{"compound": "monoclinic ordered In0.5Ga0.5AlO3", "space_group": "Cm, #8", "method": "DFT (LDA)", "hole mass (harmonic mean over directions) [m_e]": 2.761}
{"compound": "tetragonal SnHfO4", "space_group": "P-42_1m, #113", "method": "DFT-PBEsol", "hole mass (harmonic mean over directions) [m_e]": 1.694, "shear modulus (Hill average) [GPa]": 95.04, "Young's modulus (Hill average) [GPa]": 247.5, "elastic constant C11 [GPa]": 256.8, "elastic constant C12 [GPa]": 180.1}
{"compound": "rhombohedral MgBi2HfO6", "space_group": "R3, #146", "method": "AM05", "remark": "doubtful", "hole mass (harmonic mean over directions) [m_e]": 1.681}
{"compound": "Zn2SeTe", "space_group": "P3m1", "method": "DFT-r2SCAN", "hole mass (harmonic mean over directions) [m_e]": 0.277}
{"compound": "h-BN", "space_group": "P63/mmc", "method": "SCAN", "remark": "doubtful", "hole mass (harmonic mean over directions) [m_e]": 1.019}
{"compound": "orthorhombic germanium selenide", "system": "-0.75% uniaxial strain along [001]", "method": "DFT (LDA)", "remark": "doubtful", "hole mass (harmonic mean over directions) [m_e]": 1.391}
{"compound": "tetragonal ordered Hf0.75Zr0.25O2", "space_group": "I-42m, #121", "system": "+2% biaxial strain in the (001) plane, other dimensions held", "method": "DFT-PBE", "remark": "doubtful", "hole mass (harmonic mean over directions) [m_e]": 1.456}
{"compound": "orthorhombic K2NaGaAs2", "space_group": "Ibam, #72", "system": "-3% biaxial strain in the (001) plane", "method": "SCAN", "remark": "doubtful", "hole mass (harmonic mean over directions) [m_e]": 0.489}
{"compound": "rhombohedral Mg2TiSiO6", "space_group": "R3, #146", "system": "-0.8% biaxial strain in the (10-10) plane", "method": "mBJ", "remark": "doubtful", "hole mass (harmonic mean over directions) [m_e]": 2.048}
{"compound": "BaGeO2", "system": "nanosheet", "method": "DFT-PBE", "hole mass (harmonic mean over directions) [m_e]": 1.940}
{"compound": "MgCd2O3", "space_group": "P3m1", "method": "RPBE", "hole mass (harmonic mean over directions) [m_e]": 0.396}
{"compound": "monoclinic ordered CuIn0.5Ga0.5O2", "space_group": "C2/m, #12", "system": "at 5 GPa", "method": "DFT-PBEsol", "remark": "doubtful", "hole mass (harmonic mean over directions) [m_e]": 2.676}
{"compound": "tetragonal Au2ZnSiS4", "space_group": "I-42m, #121", "method": "BLYP", "remark": "doubtful", "hole mass (harmonic mean over directions) [m_e]": 0.235}
{"compound": "monoclinic ordered Cd0.25Mg0.75Te", "space_group": "Cm, #8", "method": "DFT-PBEsol", "hole mass (harmonic mean over directions) [m_e]": 0.357, "shear modulus (Hill average) [GPa]": 11.62, "Young's modulus (Hill average) [GPa]": 31.60, "Poisson's ratio (Hill average)": 0.360, "longitudinal speed of sound in a polycrystal [km/s]": 3.513}
{"compound": "hexagonal ordered InSe0.5S0.5", "space_group": "P-6m2, #187", "method": "DFT (LDA)", "hole mass (harmonic mean over directions) [m_e]": 0.137}
{"compound": "MnO2", "space_group": "P42nm", "system": "-2% biaxial strain in the (001) plane", "method": "DFT-PBE", "hole mass (harmonic mean over directions) [m_e]": 2.089, "largest spin moment on one atom [μB]": 2.507, "mean in-plane stress, positive in tension [GPa]": -7.853, "measured": "unstrained MnO2 (rutile, P42/mnm): ordered moment = 2.34 μB (for Mn, neutron scattering)"}
{"compound": "monoclinic ordered Hf0.25Zr0.25Ti0.5O2", "space_group": "C2/m, #12", "method": "DFT-r2SCAN", "hole mass (harmonic mean over directions) [m_e]": 1.960}
{"compound": "orthorhombic ordered Sn0.5Ge0.5O2", "space_group": "Cmmm, #65", "system": "-3% biaxial strain in the (010) plane", "method": "DFT-PBE", "hole mass (harmonic mean over directions) [m_e]": 1.406, "energy relative to the unstrained cell [meV/atom]": 40.13, "mean in-plane stress, positive in tension [GPa]": -20.12}
{"compound": "wurtzite-derived magnesium germanium nitride", "system": "-2.25% biaxial strain in the (001) plane", "method": "DFT-PBE", "hole mass (harmonic mean over directions) [m_e]": 0.639, "energy relative to the unstrained cell [meV/atom]": 13.34, "mean in-plane stress, positive in tension [GPa]": -7.995}
{"compound": "orthorhombic ordered SrHf0.5Ti0.5O3", "space_group": "Amm2, #38", "system": "+4.5% shear strain between [001] and [100]", "method": "mBJ", "remark": "doubtful", "hole mass (harmonic mean over directions) [m_e]": 1.587}
{"compound": "rhombohedral ordered SnS1.75Se0.25", "space_group": "R3m, #160", "system": "+1.5% uniaxial strain along [1-100]", "method": "DFT-PBE", "remark": "doubtful", "hole mass (harmonic mean over directions) [m_e]": 0.952}
{"compound": "spinel silicon nitride", "system": "+1.6% biaxial strain in the (110) plane", "method": "BLYP", "hole mass (harmonic mean over directions) [m_e]": 0.744}
{"compound": "cubic perovskite sodium tantalate", "system": "at 8 GPa", "method": "r2SCAN+D3(BJ)-ATM+SOC", "remark": "doubtful", "hole mass (harmonic mean over directions) [m_e]": 1.558}
{"compound": "monoclinic TaNbO5", "space_group": "P2/m, #10", "method": "PBEsol+U", "hole mass (harmonic mean over directions) [m_e]": 1.702}